Computed values

Task: estimate the SCAN+rVV10 result for an As dopant on a Bi site in BiGaNi2Hf2 (Fdd2) (1 in 4) (remark: doubtful: it includes the strain energy of another functional's geometry).
Answer: substitutional energy -1.2 eV

Task: estimate the PBEsol+DMFT result for the (0001) Pt3MnSb8 surface (R-3) (11.1 Å film) (remark: not the ground state).
Answer: largest screened d-shell local moment in the paramagnetic phase 3.125 μ_B and max. d-shell μ_inst 3.339 μ_B

Q: What does PET-OMat-S (machine-learned potential) give for MnRh6Cd4In (Amm2)?
A: The G_H is 50.05 GPa, the polycrystalline Young's modulus (Hill) is 133.8 GPa, the highest zone-center phonon frequency of the computed cell is 216.2 1/cm, the mixing energy relative to MnRh6In5 and MnRh6Cd5 in the Cmmm structure is -3.127 meV atom⁻¹, the Poisson's ratio (Hill) is 0.337 and the longitudinal sound speed in the polycrystalline material is 4.409 km s⁻¹.

Task: estimate the SG4 result for Ti2SiGe3 (Pm).
Answer: mixing energy relative to TiSi2 and TiGe2 in the Cmcm structure 6.053 meV atom⁻¹

Task: estimate the BEEF-vdW result for Sc6Ge2PTe3 (C2/m).
Answer: N(E) within ~0.4 eV of E_F 0.304 states/eV per atom

Task: estimate the PBEsol result for Al3RhMg2 (P63/mmc).
Answer: lowest optical phonon frequency at Γ (imaginary shown as negative) 105.8 1/cm

Task: estimate the r²SCAN result for a Se dopant on a Te site in NiAs-type PdTe (1 in 16).
Answer: N(E) within ~0.4 eV of E_F 0.498 states/eV per atom

Experiment gives Ca2Sb2O7 (Fd-3m) a volume of 12.27 Å³/atom (diffraction).
Task: estimate the PBEsol result for Ca2Sb2O7 (Imma).
Answer: V/N 13 A^3/atom

Q: What does r²SCAN give for AlNb14Ti (P4/mmm)?
A: The N(E) within ~0.4 eV of E_F is 1.180 states/eV per atom.

When FePd3 (ordered AuCu3 type, Pm-3m) is measured, the ordered moment is 2.73 μB (for Fe).
Task: estimate the r²SCAN+rVV10 result for FePd3 (P63/mmc).
Answer: N(E) within ~0.4 eV of E_F 0.651 states/eV per atom, spin polarization near the Fermi level -39.83 % and largest single-site spin moment (m_max) 3.572 μ_B

Task: estimate the PBEsol result for neutral Mn on the Mg site in Pd6MnMg (I4mm) (32-atom cell).
Answer: N(E) within ~0.4 eV of E_F 0.884 states/eV per atom, spin polarization near the Fermi level 9.52 %, net spin magnetization integrated over the cell 22.86 μ_B and largest single-site spin moment (m_max) 3.940 μ_B

Task: estimate the MACE-MPA-0 (machine-learned potential) result for the (0001) LuYO3 surface (R-3) (5.0 Å film).
Answer: specific surface energy 1.4 J/m²